Calculated properties

ordered InCuHfSe2.5S0.5 (space group Pm), -1.5% uniaxial strain along [100]; r2SCAN meta-GGA; E_strain: 0.510 meV per atom; uniaxial stress σ (positive in tension): -0.382 GPa
Nb2Ru3 (space group I4/mmm); GGA-PBEsol; volume per atom: 15.3 A^3/atom
HgTeSe2 (space group C2/m); sX-LDA; theoretical min. direct gap: 0.781 eV
K2TeBrCl5 (space group I4mm), +2.4% uniaxial strain along [100], other dimensions held; HSE06 hybrid DFT (remark: doubtful: this method may have relaxed the cell to another structure than the given one); theoretical bandgap: 3.16 eV
CrS (space group P63/mmc); GGA-PBEsol (remark: not the ground state); C13: 66.78 GPa; C33: 221.8 GPa; C44: 112.3 GPa; highest spin magnetic moment among all atomic sites: 2.213 μ_B; polycrystalline Poisson's ratio ν (Hill average): 0.176; longitudinal wave speed c_L in a polycrystal: 6.110 km s⁻¹; vs experiment: CrS (monoclinic, C2/c): ordered moment = 3.4 μB (for Cr, neutron diffraction)
Sr2ScInTe4 (space group P2/m); PET-OMat-S (machine-learned potential); volume per atom: 34.1 A^3/atom
MgNi2Al (space group P4/mmm); DFT-LDA; C13: 118.2 GPa; C33: 153.5 GPa; C44: 107.9 GPa; polycrystalline Poisson's ratio ν (Hill average): 0.300; longitudinal wave speed c_L in a polycrystal: 6.145 km s⁻¹; polycrystalline transverse sound velocity: 3.283 km s⁻¹
PuSi (space group F-43m); DFT-LDA (remark: not the ground state; without LO-TO splitting); highest optical phonon frequency at Γ: 257 cm^-1
TiTa4Mn5 (space group P4/mmm); PET-OMat-S (machine-learned potential); lowest ω_opt(Γ) (< 0 if imaginary): 48.63 cm^-1
CH4N2O (space group P21212), at 0.5 GPa; rVV10; theoretical bandgap: 5.11 eV
LaIrGaSi (space group Cmcm); rev-vdW-DF2; volume per atom: 20.4 A^3/atom
C4H6O2 (space group P21/c), at 6 GPa; r2SCAN+D4; volume per atom: 6.7 A^3/atom; vs experiment: C4H6O2 (P21/c) at ambient pressure: volume = 8.96 Å³/atom (180 K, diffraction)
UGeSe (space group I4/mmm), +1% uniaxial strain along [001]; r2SCAN meta-GGA; net spin moment: 0.69 μB per atom
HfFe2 (space group Fd-3m); r2SCAN meta-GGA; formation energy: -0.26 eV atom⁻¹
IBr3 (space group P-1); r2SCANh; theoretical bandgap: 2.08 eV
LaMg5 (space group F-43m); GGA-PBEsol; lowest ω_opt(Γ) (< 0 if imaginary): 113.9 cm^-1